With LDA, we obtain for orthorhombic ZnCd2F2Br4 (space group Immm, orthorhombic) an energy per atom referenced to the I4/mmm atomic arrangement of -51.69 meV atom⁻¹.

With MACE-MPA-0 (machine-learned potential), we obtain for a sheet of SnSSe (+4.8% biaxial strain in its plane) a strain energy E_s of 41.28 meV atom⁻¹ and a mean in-plane stress (σ_xx + σ_yy)/2 (negative in compression) of 2.935 N/m.

Calculations on cubic TaIr3 (space group Pm-3m, cubic) (on the lattice of ZrIr3) with GGA-PBE yield a bulk elastic modulus of 267 GPa.

Calculations on Hg2STe (space group P3m1) (+2% uniaxial strain along [0001]) with GGA-PBEsol yield a lowest zone-center optical phonon frequency (negative if imaginary) of 18.73 1/cm.

With HSE, we obtain for hexagonal Ge5Sn (space group P-62m, hexagonal) a computed bandgap of 0.00 eV.

With LDA, we obtain for trigonal Sn2Si6C7Ge (space group P3m1, trigonal) an electronic density of states near the Fermi level (within about 0.4 eV) of 0.110 states/eV per atom.

When Ta3N5 (Cmcm) is measured, the volume is 12.82 Å³/atom (diffraction). Calculations on Ta3N5 (space group Cmcm) with revPBE yield a mean atomic volume of 13.1 Å³/atom.

With r²SCAN, we obtain for ilmenite CoSnO3 a maximum spin magnetic moment on a single atom of 2.700 μ_B.

With PBE+D4, we obtain for tetragonal NaAgO (space group I4/mmm, tetragonal) a computed E_g^dir of 1.411 eV.

With LAK, we obtain for hexagonal ordered Sn0.5Ge0.5 (space group P63/mmc, hexagonal) (remark: doubtful: it includes the strain energy of another functional's geometry) an E_f of 0.49 eV/atom.

With LDA, we obtain for NiPSe3 (space group R3) a maximum spin magnetic moment on a single atom of 0.883 μ_B.

Calculations on monoclinic ZnC2Se2 (space group Pc, monoclinic) with RPBE (remark: doubtful: it includes the strain energy of another functional's geometry) yield an E_f of 0.94 eV/atom.

Calculations on monoclinic Mg4HfSiO8 (space group C2/m, monoclinic) (-2% uniaxial strain along [010]) with GGA-PBE yield a strain energy E_s of 2.503 meV atom⁻¹ and a uniaxial stress σ (positive in tension) of -3.504 GPa.

With r²SCAN, we obtain for a sheet of MoVS4 a WF of 5.54 eV.

As measured, unstrained Zr0.5Ti0.5O2 (zirconium titanate, Zr/Ti disordered, Pbcn) has a highest zone-centre phonon of 790 cm⁻¹ (powder, Raman spectroscopy). With GGA-PBEsol, we obtain for orthorhombic ordered Zr0.5Ti0.5O2 (space group Cmmm, orthorhombic) (+1.5% shear strain between [100] and [010]) (remark: without LO-TO splitting) a highest optical phonon frequency at Γ of 784 1/cm.

In the lab, ZnO (P63mc) shows a band gap of 3.2 eV (bulk). Calculations on ZnO with GGA-PBE yield a computed E_g^dir of 0.819 eV.